- rock salt SrTe, (001) plane strained biaxially by -1.6%: HSE06@PBE calculated VBM–CBM gap 2.30 eV; vs experiment: unstrained SrTe (Fm-3m): smallest direct gap = 3.6 eV (optical spectroscopy)
- SrSc2ZrO6 (R32): rigid-ion Morse (force field) lowest q = 0 optical phonon frequency ν_opt (minus sign if imaginary) -236.9 cm⁻¹